Simulation summary

Calculations on Zr3Ni2Cu (Cmmm) with SevenNet-l3i5 (machine-learned potential) (remark: without LO-TO splitting) yield a highest-frequency Γ mode without LO–TO splitting of 195 cm-1.
Calculations on theta-Ni2Si (P63/mmc) with DFT (PBEsol) yield a near-Fermi-level density of states (DOS, window half-width ≈ 0.2 eV) of 0.568 states/eV per atom.
Calculations on Hg$_{3}$SiS$_{2}$F$_{6}$ (P$\bar{3}$m1) with DFT-LDA (remark: doubtful: it includes the strain energy of another functional's geometry) yield a formation energy from the elements of -1.9 eV/atom.
With DFT-LDA, we obtain for BaF$_{2}$ (P6$_{3}$/mmc) (12 GPa) a cell volume per atom of 14 A^3/atom. Experimentally, BaF2 (Fm-3m) at ambient pressure has a volume of 19.86 Å³/atom (diffraction).